ilmenite lithium metaniobate, (0001) face, 13.9 Å film by vdW-DF (remark: doubtful: it includes the strain energy of another functional's geometry) -> E_surf 0.51 J/m2
ScGaAlN3 in I4mm, no. 107, zinc-for-aluminum substitution, under -2% of biaxial strain in the (001) plane, 1 in 5 by DFT-PBE (remark: doubtful: it includes the strain energy of another functional's geometry) -> substitution energy E_sub 3.61 eV
AgTlTe in Pnma, no. 62 by DFT-r2SCAN -> lattice parameter a 8.782 Å, length of lattice vector b 4.912 Å, cell length c 7.930 Å, theoretical density 8.540 g/cm3, mean nearest-neighbour distance 2.999 Å, shortest interatomic distance 2.815 Å [experiment: a = 8.775, b = 4.867, c = 7.763 Å (diffraction, on the paper's own axes)]
hcp copper in P63/mmc, no. 194, zinc at a substitutional site, under -1.2% of biaxial strain in the (0001) plane, 6.25% Zn by DFT-PBEsol -> DOS within ~0.4 eV of E_F 0.311 states/eV per atom